Calculations on cubic perovskite PbSnO3 [Pm-3m] with r2SCANh yield a theoretical band gap of 3.0 eV. As measured, PbSnO3 (Fd-3m) has a band gap of 2.8 eV (powder, UV-vis diffuse reflectance).

With revPBE+D3(BJ), we obtain for Ga2AlBAs4 [Pm] a theoretical band gap of 0.5 eV.

With HSE06 hybrid DFT, we obtain for Mg$_2$Cd$_4$S$_3$Se$_3$ [No. 156] (lattice fixed to that of Mg$_2$Zn$_4$S$_3$Se$_3$) a theoretical band gap of 2.4 eV.

Calculations on Mo$_4$S$_4$Se$_3$Te [No. 156] with GGA-PBE yield a theoretical band gap of 0.3 eV.